DFT results

Calculations on the Al_{In} defect in SrIr2In2 in No. 139 (on 1 of 10 sublattice sites) with HSE06 yield a substitution energy E_sub of -0.70 eV.
Calculations on the (10-10) surface of Ti2CoGa3 in No. 194 (slab thickness = 13.0 Å) with HISS (remark: doubtful) yield a work function φ of 4.01 eV.
With r²SCAN+D3(BJ), we obtain for the V_{O}^{0} defect (site 5 of 8) in ordered Sn0.75Ge0.25O2 in No. 8 (36 atoms per supercell, pure elements as reference) a formation enthalpy of 4.17 eV.
With HSE06, we obtain for the Li_{Mg} defect (site 3 of 3) in Mg2Pt3Al in No. 65 (on 1 of 12 sublattice sites) a substitution energy E_sub of 0.30 eV.
With HSE06, we obtain for the (10-10) surface of Fe3Co2Pt in P-3m1 (10.5 Å film) (remark: doubtful: it includes the strain energy of another functional's geometry) a surface formation energy of 2.35 J m-2.
With GAM, we obtain for CaIn2Te3S in No. 5 (remark: doubtful: it includes the strain energy of another functional's geometry) a mixing energy relative to CaIn2Te4 and CaIn2S4 in the I422 structure of 31.50 meV per atom.
With r2SCAN, we obtain for RbLi2AcBiSb in C2/m (remark: doubtful) an electron band mass of 0.61 m_0.
With WC, we obtain for CuAl2-type Ta2Ni in No. 140 (remark: doubtful: it includes the strain energy of another functional's geometry) a formation energy from the elements of -0.25 eV atom⁻¹.
Calculations on the (101) surface of KRh2As2 in No. 139 (slab thickness = 11.4 Å) with HSE06 (remark: doubtful: it includes the strain energy of another functional's geometry) yield a surface formation energy of 0.88 J m-2.
With HSE06, we obtain for the (110) surface of Sc5CoAg4 in No. 123 (slab thickness = 4.6 Å) a density of states within about 0.2 eV of the Fermi energy of 0.552 states/eV per atom and a maximum local spin moment of 1.765 μ_B.
Calculations on ordered In0.5Ga0.5S in No. 186 with r²SCAN+D4 yield a calculated E_g^dir of 1.489 eV.
With HSE06, we obtain for PrPd2Si2 in No. 139 (remark: not the ground state) a density of states within about 0.2 eV of the Fermi energy of 0.397 states/eV per atom, a spin polarization around the Fermi energy of -5.77 % and a maximum local spin moment of 2.001 μ_B.
Calculations on Ga4NAsPSb in No. 5 with HSE06 yield a volume per atom of 19.8 Å³/atom.
Calculations on the (100) surface of AgCu2Al in No. 59 (slab thickness = 4.3 Å) with r2SCAN yield a nearest-neighbor distance averaged over all atoms of 2.582 Å, a z_max − z_min of the slab's atomic positions of 2.635 Å and a smallest interatomic separation of 2.511 Å.
With SevenNet-0 (machine-learned potential), we obtain for the (001) surface of TiTaMo2 in Cmcm (6.7 Å film) a surface formation energy of 2.57 J m-2.
Calculations on the (010) surface of strontium arsenide (Sr3As2) in No. 71 (slab thickness = 8.9 Å) with TM yield an electron affinity of 2.91 eV.
With r²SCAN+SOC, we obtain for the (10-11) surface of Pt3Ag2 in No. 164 (slab thickness = 9.4 Å) a calculated energy band gap of 0.00 eV.
Calculations on the Ba_{Hf} defect (15-fold site) in Hf5Si3 in No. 162 (on 1 of 30 sublattice sites) with HSE06 yield a density of states within about 0.4 eV of the Fermi energy of 0.383 states/eV per atom.
Calculations on Ta5MoIr6 in Cm (close pair) with PBEsol yield a density of states within about 0.4 eV of the Fermi energy of 0.728 states/eV per atom.
Calculations on the Ga_{Hg} defect in HgSbTeI in No. 8 (on 1 of 6 sublattice sites) with PBEsol yield a calculated maximum bandgap in the neighbourhood of the Fermi energy of 0.248 eV and a calculated E_gap (HOMO-LUMO) of 0.000 eV.
Calculations on wurtzstannite copper zinc tin sulfide with PET-OMAD-S (machine-learned potential) yield a formation energy from the elements of -0.49 eV atom⁻¹. In experiments on Cu2ZnSnS4 (I-4), the formation enthalpy is -468 kJ/mol (at 298 K, by reaction calorimetry from simple sulphides).
Calculations on La2Pt2Pd4B in No. 139 with MVS yield a density of states within about 0.4 eV of the Fermi energy of 0.341 states/eV per atom.
With r2SCAN, we obtain for the (11-20) surface of Zr2B in No. 160 (slab thickness = 4.8 Å) (remark: doubtful: the cells may differ in a second way, such as a distortion that only some of them made, so their differences needn't come from the stated change) a work function φ of 3.22 eV.
With AM05, we obtain for the I_{Se} defect (site 4 of 4) in ordered Mg0.5Zn0.5S0.5Se0.5 in No. 6 (on 1 of 8 sublattice sites) (remark: doubtful: the run may have ended in a false, metastable or unconverged electronic or spin state) a M_tot per cell of 0.000 μ_B and a maximum local spin moment of 0.000 μ_B.
Calculations on SrPb2F6 in Immm with r²SCAN+rVV10+SOC yield an electron band mass of 0.91 m_0.
With SOGGA, we obtain for a neutral Mo vacancy (site 1 of 2) in TaWMo2N4 in C2 (24-atom cell) a density of states within about 0.4 eV of the Fermi energy of 0.347 states/eV per atom.
Calculations on the V_{P}^{0} defect in phosphorus pentabromide (PBr5) in No. 57 (simulation box of 48 atoms) with LDA yield a calculated maximum bandgap in the neighbourhood of the Fermi energy of 0.782 eV and a calculated E_gap (HOMO-LUMO) of 0.148 eV.
With optB88-vdW, we obtain for Cd substituting for Se (site 2 of 3) in HfSe3 in P21/m (1 in 24) (remark: doubtful: it includes the strain energy of another functional's geometry) a substitution energy E_sub of 0.05 eV.
With HSE06, we obtain for the (110) surface of Rb2PdF3Br in No. 38 (slab thickness = 7.2 Å) (remark: doubtful: the cells may differ in a second way, such as a distortion that only some of them made, so their differences needn't come from the stated change) a surface formation energy of 0.17 J m-2.
Calculations on the (11-20) surface of ordered Mg0.4Cd0.6Se0.2Te0.8 in No. 160 (slab thickness = 9.0 Å) with PBEsol yield a calculated E_g^dir of 1.665 eV.
With r2SCAN, we obtain for the V_{O}^{0} defect (site 1 of 2) in Sc2IrO6 in No. 136 (simulation box of 36 atoms) a mean radial shift ⟨Δr⟩ of the defect's first neighbours (negative if inward) of 0.256 Å and a largest displacement of a host atom of 0.272 Å.
With r2SCAN, we obtain for the V_{In}^{0} defect (next to 4 As) in ordered In0.5Ga0.5P0.25As0.75 in No. 156 (simulation box of 32 atoms) a mean radial shift ⟨Δr⟩ of the defect's first neighbours (negative if inward) of -0.311 Å and a largest displacement of a host atom of 0.352 Å.